1. rhombohedral Sb (space group #166), relaxed from R-3m: r2SCAN+D3(BJ) (remark: doubtful: it includes the strain energy of another functional's geometry) E − E(Pm-3m) -28.14 meV per atom
2. orthorhombic LiPd<sub>2</sub>CrO<sub>4</sub> (space group #59): r²SCAN maximum site-projected spin moment 2.930 μ_B
3. SnSi6Ge7 (space group R3m), +1% uniaxial strain along [0001]: PBEsol unit cell dimension a 3.960 angstrom, c lattice constant 69.00 angstrom, crystal density 4.231 g/cm3, average distance from each atom to its closest neighbor 2.421 angstrom, shortest Ge–X distance (X in the first shell) 2.389 angstrom, distance from Ge to its farthest first-shell neighbor 2.650 angstrom
4. hexagonal BaSi<sub>2</sub> (space group #191), P = 1.5 GPa: SevenNet-0 (machine-learned potential) average volume per atom 25 Å³ per atom; vs observed: BaSi2 (P6/mmm) at ambient pressure: volume = 26.87 Å³/atom (diffraction)